Crystal; Space group; experiment; Functional; Result
InB3P4; P-43m; -; PBEsol; "density 3.852 g/cc; mean distance to the closest neighbouring atom 2.089 Å; unit-cell parameter a 4.889 Å; average B-site bond length (4 nearest neighbors) 2.053 Å"
Ge2 N2 O1; Cmc2_1; a = 9.312, b = 5.755, c = 5.105 Å (time-of-flight neutron diffraction, on the paper's own axes); PBEsol; "density 4.538 g/cc; unit-cell parameter a 9.343 Å; lattice constant b 5.784 Å; lattice parameter c 5.126 Å"